Calculated properties

When wurtzite GaN (P63mc) (+2% biaxial strain in the (0001) plane) is calculated with Stillinger-Weber (force field), the mean atomic volume is 11.8 A^3/atom. Experimentally, unstrained GaN (P63mc) has a volume of 11.52 Å³/atom (diffraction).
We ran PBE+D3(BJ) on rhombohedral ordered Hg0.5Zn0.5Se0.5Te0.5 (R3m) and found that its mean atomic volume is 28.7 A^3/atom.
We ran PET-OMAD-S (machine-learned potential) on Al4SbAs3 (P-43m) and found that its mean atomic volume is 24.4 A^3/atom.
We ran PET-OMat-S (machine-learned potential) on InAg3O2 (Cmce) (remark: doubtful: it relaxed to a cell whose proportions differ from the given one's by over 8%) and found that its mean atomic volume is 20.2 A^3/atom.
We ran r2SCAN meta-GGA on B2 MgEr (remark: doubtful) and found that its mean atomic volume is 27.2 A^3/atom. Experiment gives MgEr (Pm-3m) a volume of 26.49 Å³/atom (diffraction).
We ran r2SCAN meta-GGA on rhombohedral magnesium tin nitride (R3m) and found that its mean atomic volume is 14.1 A^3/atom.
When orthorhombic BaSnHf2O6 (Pmm2) is calculated with CHGNet 0.3.0 (machine-learned potential), the mean atomic volume is 14.7 A^3/atom.
We ran rigid-ion Morse (force field) on cuprite copper(I) oxide and found that its mean atomic volume is 13.0 A^3/atom. Experiment gives it a volume of 12.97 Å³/atom (diffraction).